First-principles data

chromous iodide (Pnnm, No. 58)
functional: r2SCAN+U+rVV10
net moment: 1.33 μB per atom

MnNaTe2 (Pc, No. 7)
functional: r2SCAN+rVV10
net moment: 0.00 μB per atom

LaBaKTeO6 (P21, No. 4)
functional: r2SCAN
density: 5.66 g/cm³
energy above competing phases: -22 meV/atom
cohesive energy: 5.05 eV/atom

Li2Pd2O3 (P-1)
functional: r2SCAN
volume: 11.2 Å³ per atom

BaCaZr2O6 (R3)
functional: r2SCAN
volume: 14.1 Å³ per atom

ferroelectric sodium nitrite
functional: HSE06
volume: 13.5 Å³ per atom
experiment: volume = 13.83 Å³/atom (diffraction)

PtBr2 (R-3m)
functional: HSE06+D3
volume: 26.0 Å³ per atom

NiAs-type manganese monoselenide (P63/mmc, No. 194)
functional: r2SCAN+rVV10
density: 5.72 g/cm³
energy above competing phases: -199 meV/atom
cohesive energy: 4.01 eV/atom
experiment: MnSe (Fm-3m): density = 5.55 g/cm³ (288 K), cohesive energy = 680 kJ/mol (heats of formation)

patronite VS4 (C2/c)
functional: r2SCAN+D4
largest atomic moment: 0.96 μB
magnetisation: 0.00 T
lead of parallel spins over the best other order: -119 meV per magnetic atom

FeMn2NaO4 (I-4, No. 82)
functional: r2SCAN+U
energy of formation: -1.85 eV per atom

VCrCa2O6 (Ima2, No. 46)
functional: r2SCAN+U
density: 4.16 g/cm³

AlIr5Sc2B2 (P4/mbm, No. 127), compare: elements
functional: PBEsol
volume in PBEsol: 13.09 Å³ per atom
formation energy in PBEsol: -0.930 eV per atom